Computed values

Compound & Space group & Case & experimental value & Functional & Remark & Result \\
\hline
VLiS$_2$ & R3m & temperature: 300 & - & DFT (PBEsol) & - & largest principal value of the PBEsol BTE lattice thermal conductivity tensor at 300 K 17.12 W m⁻¹ K⁻¹; directionally averaged isotopically pure lattice thermal conductivity κ$_{lat}$ at 300 K from the Boltzmann transport equation with the PBEsol functional 12.85 W m⁻¹ K⁻¹; 4ph share of the total scattering rate of heat-carrying phonons in a PBEsol phonon BTE calculation at 300 K 10.1 %; mean free path at which the normalised cumulative κ$_{ph}$ reaches 0.5 at 300 K in PBEsol BTE calculations 22.0 nm; PBEsol lattice thermal conductivity κ$_a$ at T = 300 K from the Peierls–Boltzmann equation 17.12 W m⁻¹ K⁻¹; κ$_L$ along b at 300 K (BTE, PBEsol) 17.12 W m⁻¹ K⁻¹ \\
Ta$_3$Te$_4$ & P6$_3$/m & - & - & r2SCAN meta-GGA & - & rms electron velocity at the Fermi level 2.98 10⁵ m/s; plasma frequency along the a axis 0.68 eV; b-axis plasma energy ħω_p 0.68 eV; plasma frequency for light polarized along c 3.25 eV; ratio of the largest to the intermediate plasma frequency (r2SCAN) 4.8 \\
Ag$_3$Ca & P6$_3$/mmc & - & - & r2SCAN meta-GGA & - & magnetic moment per atom 0.00 μ_B/atom \\
OsGe$_2$ & C2/m & - & - & r2SCAN meta-GGA & - & heat of formation -0.06 eV per atom \\
MgZnAs2 & Pca21 & - & - & r²SCAN+rVV10 & - & shear elastic modulus 32 GPa; E 82 GPa \\
IrAlTeO$_6$ & P4$_2$nm & - & - & HSE06 hybrid DFT & with spin-orbit coupling & energy relative to the most stable decomposition products 41 meV per atom \\
IrInNa$_2$S$_4$ & P2/m & - & - & r2SCAN meta-GGA & - & cell volume per atom 19.4 Å^3/atom \\
Yb2FeH6 & Fm-3m & - & - & r2SCAN meta-GGA & - & density ρ 8.25 g/cm^3; energy relative to the most stable decomposition products -72 meV per atom; atomization energy per atom 3.13 eV per atom \\
Al$_2$Mg$_3$N$_4$ & C2/c & - & - & r²SCAN+rVV10 & - & compression modulus 143 GPa \\
Mg2AgBi2 & C2/m & - & - & r²SCAN+rVV10 & - & density ρ 7.15 g/cm^3; energy relative to the most stable decomposition products 176 meV per atom; atomization energy per atom 2.41 eV per atom; total density of states (TDOS) at E$_F$ 0.14 per eV per atom \\
HfSiO$_4$ & I4$_1$/amd & temperature: 300 & thermal conductivity 11 W/(m K) (polycrystal, 295 K) & Boltzmann equation in r²SCAN & - & Tr(κ$_L$)/3 at 300 K from DFT (r2SCAN) and the Boltzmann transport equation 20.29 W m⁻¹ K⁻¹; lattice contribution to the thermal conductivity along the least conducting axis at 300 K, calculated by solving the BTE with the r²SCAN functional 19.33 W m⁻¹ K⁻¹; ratio of κ$_L$ in the most conductive direction to that in the least conductive at 300 K (Boltzmann transport, r²SCAN) 1.15; mean relative spectral width of the phonon modes at 300 K from Boltzmann transport theory at the r²SCAN level 1.00 %; coherence fraction κ$_C$/(κ$_P$ + κ$_C$) at 300 K from r2SCAN BTE calculations 1.60 % \\
half-Heusler CoZrSb & F$\bar{4}$3m & - & Young's modulus 207 GPa (sound velocities) & r2SCAN meta-GGA & - & shear elastic modulus 86 GPa; E 216 GPa \\
Al$_2$RhSc & Cmcm & - & - & DFT (PBEsol) & - & magnetic moment per atom 0.00 μ_B/atom \\
VTiSrTl$_5$S$_8$(011) slab & P2$_1$ & - & - & r²SCAN+rVV10 & - & specific surface energy 0.32 J/m2 \\
TaLa$_3$O$_7$ & Pnma & temperature: 300 & - & Boltzmann equation in r²SCAN & - & average lattice thermal conductivity at 300 K (r2SCAN) 1.85 W m⁻¹ K⁻¹; lattice contribution to the thermal conductivity along the least conducting axis at 300 K, calculated by solving the BTE with the r²SCAN functional 1.43 W m⁻¹ K⁻¹; ratio of κ$_L$ in the most conductive direction to that in the least conductive at 300 K (Boltzmann transport, r²SCAN) 1.71; mean fractional phonon linewidth ⟨Γ/ω⟩ at T = 300 K from r²SCAN 5.5 %; coherence fraction κ$_C$/(κ$_P$ + κ$_C$) at 300 K from r2SCAN BTE calculations 35.93 % \\
SnLu$_2$O & P4/nmm & - & - & r²SCAN+rVV10 & - & cell volume per atom 20.3 Å^3/atom \\
GaCaBaNaS$_4$ & I$\bar{4}$ & - & - & r2SCAN meta-GGA & - & calculated minimum direct energy gap 3.38 eV \\
CaNi2O4 & P2/c & (121) surface & - & r2SCAN meta-GGA & - & ionisation energy 4.46 eV \\
PtTe$_5$ & P2$_1$/m & wavelength: 633, thickness: 10 & - & r2SCAN meta-GGA & - & lowest of the three principal plasma energies 0.88 eV; ratio of the two largest principal plasma energies (smaller/larger) 0.92; reflectance at 633 nm 61 %; plasmonic quality factor −ε$_1$/ε$_2$ at 633 nm 0.38; L* value 82; color coordinate a* 0.00 \\
Sc$_6$O$_5$ & C2/m & - & - & r2SCAN meta-GGA & - & heat of formation -2.85 eV per atom \\
Al$_2$Ga$_2$Ba & I4/mmm & - & - & r2SCAN meta-GGA & - & density ρ 4.89 g/cm^3; energy relative to the most stable decomposition products -22 meV per atom; atomization energy per atom 3.42 eV per atom; total density of states (TDOS) at E$_F$ 0.25 per eV per atom \\
Ba$_4$Bi$_2$Cd$_2$O$_{12}$(010) slab & P1 & - & - & r2SCAN meta-GGA & may be polar & specific surface energy 0.80 J/m2 \\
CdGeAsP & I2$_1$2$_1$2$_1$ & - & - & Boltzmann equation in r²SCAN & - & off-diagonal share of κ$_{lat}$ at 300 K with the r2SCAN meta-GGA 1.00 %; ratio of κ$_L$ in the most conductive direction to that in the least conductive at 300 K (Boltzmann transport, r²SCAN) 1.10; lattice contribution to the thermal conductivity along the least conducting axis at 300 K, calculated by solving the BTE with the r²SCAN functional 7.91 W m⁻¹ K⁻¹; mean fractional phonon linewidth ⟨Γ/ω⟩ at T = 300 K from r²SCAN 1.0 %; Tr(κ$_L$)/3 at 300 K from DFT (r2SCAN) and the Boltzmann transport equation 8.31 W m⁻¹ K⁻¹ \\
Sc3MgAl7Ge & Pmmm & - & - & r2SCAN meta-GGA & - & shear elastic modulus 67 GPa; E 160 GPa \\
NaBiTe2 & Fd-3m & temperature: 600, bands: hse06, carriers: holes, doping: 19 & - & perturbation theory (r²SCAN) & - & high-frequency dielectric constant used as input to AMSET 12.0 \\
RhTc & Pmma & spin-orbit: if heavy & - & linear response in r²SCAN & - & dimensionless e-ph coupling constant 0.35 \\
AgNaSbAs & Pna2$_1$ & temperature: 900, bands: hse06, carriers: electrons, doping: 19 & - & strained cells' levels (r²SCAN, without spin-orbit coupling) & - & electron DP constant 1.2 eV \\
ZrPbSr$_2$O$_6$ & P2$_1$/c & - & - & r²SCAN's harmonic phonons, and in part a learned potential's expansion of a structure that it relaxed and DFT didn't & - & ΔE$_g$(ZPR) with r²SCAN phonons -468 meV; band-gap shift ΔE$_g$ at 300 K from the static-lattice value, using r2SCAN phonons -610 meV; temperature coefficient of the band gap near 300 K -0.849 meV/K \\
In4S3 & Pnnm & temperature: 600, bands: hse06, carriers: holes, doping: 19 & - & AMSET without the carriers' screening of phonons (r²SCAN's bands fitted to HSE06's, with spin-orbit coupling) & - & Seebeck coefficient calculated with AMSET at 600 K and a hole concentration of 10¹⁹ cm⁻³ 373 uV/K; peak thermoelectric power factor (PF) for holes calculated with AMSET at 600 K 4.6 μW/(cm K²); (S²σ)_max for hole doping along the highest-PF axis (AMSET, T = 600 K) 5.8 μW/(cm K²); AMSET p-type PF_best/PF_worst at 600 K and the optimal doping for the best axis 1.8; maximum p-type thermoelectric figure of merit at 600 K (assumed κ$_L$) 0.25 \\
HgAg$_2$SiTe$_4$ & I$\bar{4}$2m & - & - & r²SCAN+rVV10 & - & density ρ 6.40 g/cm^3; energy relative to the most stable decomposition products 15 meV per atom; atomization energy per atom 2.84 eV per atom \\
Cs4Te2Se3S & P1 & - & - & DD-RSH-CAM with spin-orbit coupling & - & calculated E$_g$^dir − E$_g$ (DD-RSH-CAM) 0.03 eV \\
Pb2S5 & C2 & (201) surface & - & r²SCAN+rVV10 & - & specific surface energy 0.52 J/m2 \\